Simulation summary

SCAN run on SrIn₂As₂ [P6₃/mmc] finished: elastic constant C33 = 98.7 GPa, elastic constant C44 = 29.8 GPa, elastic constant C66 = 33.2 GPa
PET-OMat (a learned potential that was trained on PBE), at its own relaxed structure and not DFT's run on Cr5Si3 [I4/mcm] finished: volume = 11.8 Å³ per atom [experiment: volume = 12.18 Å³/atom (diffraction)]
r2SCAN, corrected for spin-orbit coupling run on CsTa₃O₆(SeO₃)₂ [P-3m1] finished: formation energy = -2.32 eV per atom
optB88-vdW run on GdPt [Pnma] finished: net magnetic moment = 3.56 μB per atom [experiment: net moment = 3.35 μB/atom (at 4.2 K, from the spontaneous magnetisation)]